| Compound | Symmetry | Case | Method | Remark | Result | observed |
|---|---|---|---|---|---|---|
| cubic CuSe4V2 | Fd-3m | - | DFT (PBE) | - | theoretical energy band gap 0.00 eV | - |
| monoclinic FMgNbO3 | Pc | - | DFT (r2SCAN) | - | density ρ 4.47 g cm⁻³; E_compound − E_competing phases 70 meV atom⁻¹; cohesion energy 6.06 eV/atom | - |
| trigonal Cd6O9Y2 | P-31m | - | DFT (r2SCAN) | - | volume per atom 13.9 Å³ per atom | - |
| hexagonal Li5N2Ni | P6/mmm | - | DFT (r2SCAN) | - | density ρ 2.33 g cm⁻³; cohesion energy 3.17 eV/atom; D(E_F) 0.29 per eV per atom | - |
| CaFe3O5 | Cmcm | - | DFT (r2SCAN) | - | density ρ 5.06 g cm⁻³; E_compound − E_competing phases 21 meV atom⁻¹; cohesion energy 5.35 eV/atom; D(E_F) 0.23 per eV per atom | - |
| Co2NbSi | I4/mmm | no spin | DFT (r2SCAN) | - | density ρ 8.08 g cm⁻³; cohesion energy 5.38 eV/atom; D(E_F) 1.376 per eV per atom | - |
| α-CoV2O6 | C2/m | - | r²SCAN+U | - | heat of formation -2.12 eV/atom | - |
| orthorhombic K2O2Rh | Immm | - | DFT (r2SCAN) | the magnetic order is undecided | magnetic moment per atom 0.20 Bohr magnetons per atom | - |
| orthorhombic CsF7Gd2 | Cmmm | - | DFT (r2SCAN) | the magnetic order is undecided | magnetic moment per atom 1.40 Bohr magnetons per atom | - |
| hexagonal FeInO3 | - | - | DFT (r2SCAN) | - | largest local moment 3.68 μB; magnetic polarization J 0.00 T; energetic preference for ferromagnetism over the lowest-lying alternative ordering -272 meV per magnetic atom | - |
| Ti2Ga | P63/mmc | - | DFT (r2SCAN) | - | heat of formation -0.46 eV/atom | formation enthalpy -117 kJ/mol, or -0.4042 eV/atom (powder, 298 K, direct synthesis calorimetry) |
| RbBr7 | R-3m | - | r²SCAN+rVV10 | - | heat of formation -0.49 eV/atom | - |
| monoclinic Cr2O8Sr3 | - | double counting: following, kelvin: 600 | PBEsol+DMFT at 600 K, paramagnetic | - | PM-phase electronic gap within DMFT 0.0 eV; DMFT mass enhancement 2.1; Sommerfeld constant per formula unit calculated within DMFT 81.0 mJ/(mol K²); largest dynamically screened local magnetic moment along a single axis in the paramagnetic phase (DMFT) 1.0 μB; maximum DMFT instantaneous local moment √⟨m_z²⟩ 1.80 μB | - |
| orthorhombic Ca2Ni5O8 | Immm | - | r²SCAN+U | - | heat of formation -1.46 eV/atom | - |
| rhombohedral OPYZn | R-3m | - | DFT (PBE) | - | density ρ 5.01 g cm⁻³; E_compound − E_competing phases -25 meV atom⁻¹; cohesion energy 4.86 eV/atom | - |
| LiBi2O5(OH) | P1 | - | r²SCAN+rVV10 | - | density ρ 6.93 g cm⁻³; E_compound − E_competing phases 115 meV atom⁻¹; cohesion energy 3.72 eV/atom | - |
| monoclinic AgAuBi2S4 | C2/c | - | r²SCAN+rVV10 | - | density ρ 7.61 g cm⁻³; E_compound − E_competing phases 26 meV atom⁻¹; cohesion energy 3.34 eV/atom | - |
| tetragonal Al2Ti | I41/amd | - | DFT (r2SCAN) | - | bulk modulus B 118 GPa; shear modulus of elasticity 90 GPa; Young's modulus 215 GPa | - |
| monoclinic Ca2MnO6Os | P21/m | - | DFT (r2SCAN) | - | density ρ 6.19 g cm⁻³; E_compound − E_competing phases 16 meV atom⁻¹; D(E_F) 0.02 per eV per atom | - |
| monoclinic Na3Ni4O8 | P2/m | - | r²SCAN+U | - | heat of formation -1.25 eV/atom | - |
| orthorhombic Ag2Cl4F2Hf | Fmmm | - | DFT (r2SCAN) | - | density ρ 4.11 g cm⁻³; E_compound − E_competing phases 96 meV atom⁻¹; cohesion energy 4.03 eV/atom | - |
| tetragonal BiCe2In5 | I4/mmm | - | DFT (PBEsol) | - | log₁₀ T_Kondo (in K) 1.7; empty-shell (4f⁰) fraction of cerium in the Kondo model 2 %; 4f hybridization strength averaged over the 3 eV below the Fermi level 69 meV | - |
| hexagonal HLaSe | P-62m | - | DFT (PBE) | - | density ρ 5.83 g cm⁻³; cohesion energy 4.44 eV/atom | - |
| monoclinic Cl6KMo | C2 | - | r²SCAN+U+rVV10 | - | largest local moment 0.76 μB; magnetic polarization J 0.00 T; energetic preference for ferromagnetism over the lowest-lying alternative ordering -1 meV per magnetic atom | - |